monoclinic CrFeP2 [P2_1/m, monoclinic] by r²SCAN => V/N 12.2 Å^3/atom
cubic YPt [Pm-3m, cubic], (211) surface by r2SCAN+rVV10 => γ_surf 1.43 J m⁻²
MgRhF6 [R-3] by r²SCAN => theoretical energy band gap 0.33 eV
orthorhombic AgHgSeBr [Pmma, orthorhombic] by r2SCAN+rVV10 => enthalpy of formation -0.35 eV atom⁻¹
rhombohedral ZrOI2 [R3m, rhombohedral] by r2SCAN+rVV10 => V/N 24.2 Å^3/atom
hexagonal ScTaN2 [P6_3/mmc, hexagonal], (0001) surface by r²SCAN => workfunction 3.47 eV
tetragonal tantalum disilicide [I4/mmm, tetragonal] by r²SCAN => calculated density 9.05 g/cc, ΔE vs. competing phases 82 meV atom⁻¹, atomisation energy per atom 6.14 eV atom⁻¹, total density of states (TDOS) at EF 0.26 per eV per atom [experiment: TaSi2 (C40, P6222): density = 9140 kg/m³]
Pd2Pt3Ga [Cm] by r²SCAN => calculated density 16.06 g/cc, ΔE vs. competing phases 39 meV atom⁻¹, atomisation energy per atom 4.98 eV atom⁻¹, total density of states (TDOS) at EF 0.87 per eV per atom
cubic Mn3GaC [Pm-3m, cubic] by r²SCAN => total magnetic moment per atom 0.00 μB/atom [experiment: saturation moment per atom = 0.6622 μB (powder, in a saturating field, 4.2 K, high-field magnetisation)]
SnS containing 10^18.75 Tl atoms/cm³, grown at 300 °C and anion richness 1 (0 = anion-poor, 1 = anion-rich) by VASP (PBEsol) => log10 of the hole concentration in cm⁻³ 19.05, supersaturation Δμ -0.389 eV
GaN: the GaN(10−10) surface with 2 Cl and 1 H added, structure 1015a4 by our DFT code (PBEsol) => net change in energy since the start -0.54 eV
Ca3Si4 [P-4m2] by r²SCAN => total magnetic moment per atom 0.00 μB/atom
hexagonal ScPdAs [P6_3mc, hexagonal], (10-12) surface by r2SCAN+rVV10 => γ_surf 1.42 J m⁻²
cubic TiFeRuSi [F-43m, cubic] by TASK => theoretical energy band gap 0.63 eV
Y2O2BrCl [P4mm] by HSE06+D3 => total magnetic moment per atom 0.00 μB/atom
monoclinic Sc2SeS2 [C2/m, monoclinic] by G0W0 from r2SCAN => theoretical G0W0 band gap 1.96 eV
GaAs, doped with 10^20.7 cm⁻³ Be, grown at 1000 °C with anion share 0.65 and 10^−1 bar of hydrogen, annealed at 550 °C by HSE (33% exact exchange) defect energies in mass action (remark: in holes, at the solubility limit) => log10 of the maximum achievable doping in cm⁻³ 20.15
tetragonal LuRh2B2C [I4/mmm, tetragonal] by r²SCAN => total magnetic moment per atom 0.00 μB/atom
tetragonal SmNiGe [P4/nmm, tetragonal] by PBEsol => calculated density 8.34 g/cc, total density of states (TDOS) at EF 1.10 per eV per atom
orthorhombic LuTi2Si [Cmcm, orthorhombic], (010) surface by r²SCAN => workfunction 2.85 eV
tetragonal KSrAl5Ge [P4/nmm, tetragonal] by r2SCAN+rVV10 => calculated density 2.98 g/cc, ΔE vs. competing phases 14 meV atom⁻¹, atomisation energy per atom 3.46 eV atom⁻¹, total density of states (TDOS) at EF 0.26 per eV per atom
EuMo6S8 [R-3] by r²SCAN (remark: the magnetic order is undecided) => total magnetic moment per atom 0.40 μB/atom
orthorhombic LaPdGe [Pmmn, orthorhombic] by r²SCAN => ΔE vs. competing phases 7 meV atom⁻¹, total density of states (TDOS) at EF 0.51 per eV per atom
Y2NiIn [Pmc21] by r²SCAN => total magnetic moment per atom 0.00 μB/atom
Pd Σ11(113) grain boundary co-doped with B and Y by PBE => boundary energy σGB 0.014 J m⁻², embrittling potency -0.051 eV per solute, segregation energy of the least strongly bound solute atom -0.256 eV, grain boundary expansion 0.825 Å
orthorhombic dinickel phosphide [Pnma, orthorhombic] by PBEsol => enthalpy of formation -0.54 eV atom⁻¹ [experiment: Ni2P (P-62m): formation enthalpy = -44 kcal/mol (298 K)]
rhombohedral Pd2ZrAl [R-3m, rhombohedral], species: O2 by r²SCAN => energy liberated on incorporation of O2 10.68 eV per molecule, gravimetric O2 uptake in the first step 6.4 %
cubic PaN2 [Fm-3m, cubic], (331) surface by r2SCAN+rVV10 => γ_surf 0.48 J m⁻²
monoclinic dysprosium tantalate [P2/c, monoclinic] by r²SCAN => V/N 12.2 Å^3/atom [experiment: volume = 12.36 Å³/atom (diffraction)]
Na2SnTeO6 [P6322] by r2SCAN+rVV10 => enthalpy of formation -1.69 eV atom⁻¹
Co Σ5(210) grain boundary co-doped with B and Zr by our DFT code (PBE) => segregation energy E_seg -1.56 eV per solute, embrittling potency -0.347 eV per solute, grain boundary expansion 0.984 Å
tetragonal Pt5AlP [P4/mmm, tetragonal] by r²SCAN => enthalpy of formation -0.66 eV atom⁻¹